Calculated properties

| Formula | Symmetry | Case | Method | Result | experimental value |
|---|---|---|---|---|---|
| rhombohedral bismuth ferrite | R3c, rhombohedral | +2% equibiaxial strain in (11$\bar{2}$0) | WC | total magnetic moment per atom 0.00 μ_B/atom | BiFeO3 (perovskite): saturation moment per atom = 0.01 μB (in a saturating field, 5 K, weak ferromagnetism of canted antiferromagnet, epitaxial film, SQUID magnetometry) |
| Al$_{5}$GaNi$_{6}$ | Cmmm, orthorhombic | - | vdW-DF3-opt1 | D(E) averaged from about 0.4 eV below to about 0.4 eV above E$_{F}$ 0.435 states/eV per atom | - |
| PZT 50/50 (Pb$_{2}$ZrTiO$_{6}$) | P4/mmm, tetragonal | - | GW (G0W0@r2SCAN) | onset of the high-absorption region (α ≥ 10/μm) 4.216 eV; optical reflectivity at a wavelength of 589 nm 18.99 %; n(589 nm) 2.544; extinction coefficient at 589 nm 0.000; n(193 nm) 2.405; extinction coefficient at 193 nm 1.837 | PbZr0.5Ti0.5O3 (alloy, P4mm): refractive index = 2.54 (film, ellipsometry at 633 nm) |
| TiCuPt3Al | Amm2 | - | SOGGA | V/N 14.3 A^3/atom | - |
| Co4NiCu | P3m1 | - | DFT-LDA | total magnetic moment per atom 1.15 μ_B/atom | - |
| FeCo2Ga3 | P4/mmm | - | GGA-PBEsol | D(E) averaged from about 0.2 eV below to about 0.2 eV above E$_{F}$ 0.639 states/eV per atom; spin polarization P close to the Fermi level -24.61 %; highest spin magnetic moment among all atomic sites 0.226 μB | - |
| PbMn$_{4}$Sr$_{2}$Si$_{3}$ | Amm2, orthorhombic | - | GGA-PBEsol | D(E) averaged from about 0.2 eV below to about 0.2 eV above E$_{F}$ 0.495 states/eV per atom; spin polarization P close to the Fermi level 6.33 %; highest spin magnetic moment among all atomic sites 2.018 μB | - |
| hexaindium heptasulfide (In$_{6}$S$_{7}$) | P2$_{1}$/m, monoclinic | -1.5% equibiaxial strain in (001) | BLYP | calculated bandgap energy 0.30 eV | unstrained In6S7 (P21/m): band gap = 0.64 eV (single crystal, electrical conductivity and Hall coefficient against temperature) |